Calculated properties

BiCu3S3 (P212121) by r²SCAN+rVV10 (remark: the highest polar mode's) => transverse optical phonon frequency at the Γ point 355 cm-1
CoSb3 (Im-3) by rVV10 => longitudinal elastic wave velocity 4.56 km/s, speed of sound (shear) 2.72 km/s, Debye temperature TD 307 K [lab value: longitudinal speed of sound = 4590 m/s, or 4.59 km/s (skutterudite), transverse speed of sound = 2.643 km/s, Debye temperature = 307 K (skutterudite, 298 K, from elastic constants, 99.5% dense)]
Pd(IO3)2 (Pbca, orthorhombic) by optB86b-vdW => E_f -0.38 eV/atom
paramelaconite (Cu4O3) by r²SCAN+D4 (remark: in its own antiferromagnetic order) => net spin moment 0.00 Bohr magnetons per atom
ilmenite NiTiO3 (R-3, rhombohedral) by BLYP => E_f -2.20 eV/atom [lab value: formation enthalpy = -287.35 kcal/mol (298 K)]
KTaO3 (Pm-3m, cubic) by LDA => E_f -3.02 eV/atom [lab value: formation enthalpy = -1408 kJ/mol (perovskite, powder, calorimetry)]
orthorhombic ZnSb (Pbca, orthorhombic) by r²SCAN+D4 => effective isotropic shear modulus μ 36.0 GPa, tensile modulus (isotropic) 89.3 GPa, orientation-averaged Poisson's ratio 0.242, elastic tensor component C11 104 GPa, elastic tensor component C12 34.1 GPa, elastic tensor component C13 34.3 GPa [lab value: shear modulus = 32.16 GPa (single crystal, 300 K, Hill average of ultrasonic elastic constants), Young's modulus = 80.6 GPa (single crystal, 300 K, Hill average of ultrasonic elastic constants), Poisson's ratio = 0.253 (single crystal, 300 K, Hill average of ultrasonic elastic constants)]
cubic SiAs2 by OFR2 => unit-cell edge length a 6.037 angstrom [lab value: a = 6.023 Å (diffraction)]
TiS3 (P21/m, monoclinic) by B3LYP (remark: it relaxed far from the starting structure) => highest zone-center phonon frequency with LO-TO splitting 573 cm-1
Mn3Al2Si3O12 (Ia-3d) by r2SCAN => binding energy per atom relative to free atoms 6.03 eV/atom
CrB-type ScSi (Cmcm, orthorhombic) by PET-MAD (a learned potential that was trained on r²SCAN), at its own relaxed structure and not DFT's => E_f -0.87 eV/atom
half-Heusler TiPtSn by LAK => unit-cell edge length a 6.256 angstrom [lab value: a = 6.16 Å (diffraction)]
SiB6 (Pm-3m, cubic) by BEEF-vdW => atomic volume 10.1 Å³ per atom [lab value: volume = 10.06 Å³/atom (diffraction)]
tenorite (CuO) by BEEF-vdW => spin magnetic moment of Cu 0.00 μ_B [lab value: ordered moment = 0.6 μB (for Cu, approximate)]
Ba3V2O8 (R-3m, rhombohedral) by rVV10 (remark: without LO-TO splitting) => maximum zone-center phonon frequency (no LO-TO splitting) 833 cm-1
AlB2-type TaB2 (P6/mmm, hexagonal) by MS2 => longitudinal elastic wave velocity 6.92 km/s, speed of sound (shear) 4.08 km/s, Debye temperature TD 642 K [lab value: Debye temperature = 545 K]
BeAl2O4 (Pnma) by HSEsol => atomic volume 8.0 Å³ per atom [lab value: volume = 8.14 Å³/atom (diffraction)]
CrBr3 (R-3, rhombohedral) by PBE => unit-cell edge length a 6.441 angstrom, cell parameter along the c axis 21.339 angstrom [lab value: a = 6.308, c = 18.35 Å (hexagonal axes)]
D022 TaPd3 by PBE+D3 => unit-cell edge length a 3.883 angstrom, cell parameter along the c axis 7.976 angstrom [lab value: a = 3.88, c = 7.978 Å (diffraction)]
α-MnS (Fm-3m, cubic) by vdW-DF2 => unit-cell edge length a 5.291 angstrom [lab value: a = 5.21 Å (NaCl type (B1), 299 K)]
Fe2Ge3 (P-4c2) by LDA => theoretical smallest direct band-gap energy Eg,dir 0.06 eV
Ba2NiWO6 (Fm-3m) by revPBE+D3 => longitudinal elastic wave velocity 5.38 km/s, speed of sound (shear) 3.00 km/s, Debye temperature TD 420 K
monoclinic WO3 (P21/c) by r2SCAN => E_f -2.29 eV/atom [lab value: formation enthalpy = -201.45 kcal/mol (298 K, yellow form)]
ZrTe3O8 (Ia-3, cubic) by r²SCANh => theoretical smallest direct band-gap energy Eg,dir 5.05 eV